DFT results

At the PET-OMat-S (machine-learned potential) level, ordered CdPbP1.5Sb0.5 (space group C2, monoclinic) shows an average volume per atom of 30.1 Å³/atom. According to DFT (PBEsol), NaCoO2 (space group P4/nmm) (remark: not the ground state; doubtful: two programs disagree under PBEsol; without LO-TO splitting) has an ω_max(Γ) of 772 cm^-1. As measured, NaCoO2 (alpha, three-layer hexagonal cell, R-3m) has a highest zone-centre phonon of 586.4 cm⁻¹ (powder, 300 K, Raman).